Calculated properties

[r2SCAN meta-GGA] τ-boride Nb2Co21B6: net moment = 0.9 μB/atom
[r2SCAN meta-GGA] hexagonal Zr6CoSb2 (P-62m), (21-30) slab, no spin: surface energy = 1.6 J/m2
[r2SCAN meta-GGA] orthorhombic CrCu48Sn15 (Fmm2), no spin: computed band gap = 0.0 eV
[r2SCAN+rVV10] Sc6CoSb2 (P-62m): volume = 22 Å³/atom
[r2SCAN meta-GGA] monoclinic LaAuO3 (C2/m): volume = 15 Å³/atom; vs experimental value: LaAuO3 (Pbcm): volume 15.02 Å³/atom (diffraction)
[r2SCAN meta-GGA] monoclinic Li4Cu3Ni3Te2O16 (Cm): density = 5.41 g/cm³, energy above competing phases = 13 meV/atom, cohesive energy = 4.22 eV/atom, states at Fermi level = 0.19 per eV per atom
[r2SCAN meta-GGA] cristobalite-type BAsO4 (I-4): density = 3.63 g/cm³, energy above competing phases = -60 meV/atom, cohesive energy = 5.23 eV/atom; vs experimental value: density 3.64 g/cm³
[r2SCAN meta-GGA] monoclinic Zn2GeSiN4 (P2_1), (101) slab: ionization energy = 5.1 eV
[r2SCAN meta-GGA] Ti3VAl2N2 (P3m1), (10-11) surface: surface energy = 2.0 J/m2
[r2SCAN meta-GGA] orthorhombic Ta3Co5 (Cmcm): energy of the cheapest swap of two unlike atoms = 0.94 eV
[r2SCAN for the defects, against the other code's G0W0 band edges] rhombohedral La6TeO12 (R-3): p-type doping limit above G0W0's valence-band top = 1.49 eV, n-type doping limit below G0W0's conduction-band bottom = 1.63 eV
[RPBE] tetragonal HoCr4Al8 (I4/mmm), (100) slab (remark: on the Al side of (100), next to Al and Cr): energy of H2's fragments side by side in RPBE = -1.00 eV
[r2SCAN meta-GGA] tetragonal La3MgAl2 (P4/mmm): shear modulus = 24 GPa, Young's modulus = 61 GPa
[r2SCAN+rVV10] orthorhombic Sc9Te2 (Cmc2_1): elongation of the equilibrium shape = 1.03, flatness of the equilibrium shape = 1.159, share of the equilibrium shape on its main form of face = 23 %, mean surface energy of the equilibrium shape = 1.27 J/m², formation energy of a 5 nm particle = -0.283 eV per atom, sphericity of the equilibrium shape = 0.95
[r2SCAN meta-GGA] triclinic Ni7PdSi8 (P-1), dilute limit of Fe doping: heat of solution of Fe = -0.60 eV, heat of solution of Fe at saturation = 0.04 eV, change of volume by one atom of Fe = -6.8 Å³
[r2SCAN meta-GGA] hexagonal Sc4SnN3 (P6_3/mmc), (10-12) slab: surface energy = 1.6 J/m2